DFT results

## NbMoSe₄, nanosheet
DFT (PBE) results
formation energy: -0.8 eV/atom

## orthorhombic KTiOS in Pmm2
DFT (PBE) results
formation energy: -1.7 eV/atom

## cubic niobium(IV) oxide in Pa3̄
DFT (r2SCAN) results
formation energy: -2.6 eV/atom
experiment: NbO2 (I41/a): formation enthalpy = -189.7 kcal/mol (298 K)

## orthorhombic WCrGe₂Si₂ in Amm2
DFT (r2SCAN) results
formation energy: 0.0 eV/atom

## tetragonal YGa₂AlN₄ in P4̄2m
PET-OMat-S (machine-learned potential) results
formation energy: -0.8 eV/atom

## WRuO4 in Cmmm
DFT-LDA results
remark: doubtful: it includes the strain energy of another functional's geometry
formation energy: -1.9 eV/atom

## cubic nickelous chloride in Fm3̄m
rev-vdW-DF2 results
formation energy: -0.2 eV/atom
experiment: NiCl2 (R-3m): formation enthalpy = -75 kcal/mol (298 K)

## L10 FePt in P4/mmm
AM05 results
remark: doubtful: it includes the strain energy of another functional's geometry
formation energy: -0.2 eV/atom
experiment: formation enthalpy = -45.9 kJ/mol (give or take 0.02)

## CuPt-ordered InAlP₂ in R3m
DFT (PBEsol) results
formation energy: -0.4 eV/atom

## cubic LiZn in Pm3̄m
PET-OMat-S (machine-learned potential) results
formation energy: -0.2 eV/atom

## Cd2MgS2Se in P3m1
DFT-LDA results
remark: doubtful: it includes the strain energy of another functional's geometry
formation energy: -0.9 eV/atom

## monoclinic LaLuS₃ in C2/m
DFT (r2SCAN) results
formation energy: -2.3 eV/atom